Calculated properties

The (11-20) surface of δ-WN (P-6m2) (7.1 Å film) was studied in DFT (PBEsol), where its work function equals 4.6 eV. In the lab, WN (phase not stated) shows a work function of 5 eV.
Within DFT (LDA), the (100) surface of RuIr5 (C2/m) (8.8 Å film) is found to have a work function of 5.8 eV.
Within DFT (LDA), the (110) surface of Fe2CoNi (P4/mmm) (8.1 Å film) is found to have a work function of 5.1 eV.
Within rev-vdW-DF2, the (11-20) surface of PtSeTe (P3m1) (7.8 Å film) is found to have a work function of 5.1 eV.
Within DFT (PBEsol), a (10-10) film of TaW2 (about 8 Å thick ({211} on the underlying cubic axes), with Nb for the outermost W) is found to have a work function of 3.6 eV.
Within DFT (r2SCAN), a cubic GaV₄S₈(001) slab (F4̄3m, no. 216) (9.6 Å film) (remark: doubtful) is found to have a work function of 5.3 eV.
Within PW91, a Rh(111) slab (6.5 Å film) is found to have a work function of 5.1 eV. As measured, it has a work function of 5.46 eV (single crystal, (111) face, recommended value from a review of measurements).
Within PW91, a slab cut parallel to the (111) plane of Au (about 12 Å thick, with Ag for the outermost Au) is found to have a work function of 4.6 eV.
a hexagonal TaSiC₂(112̄0) slab (P6₃mc, no. 186) (4.8 Å film) was studied in DFT (PBE), where its work function equals 4.2 eV.
A slab cut parallel to the (111) plane of Zr₃Mg (about 10 Å thick, with Sn for the outermost Mg) was studied in DFT (PBE), where its work function equals 4.1 eV.
a cubic BiLiPd₂(110) slab (Fm3̄m, no. 225) (4.6 Å film) was studied in DFT (PBE), where its work function equals 3.5 eV.
Within DFT (LDA), a monoclinic NiCoSi₄(100) slab (C2/m, no. 12) (18.7 Å film) is found to have a work function of 5.0 eV.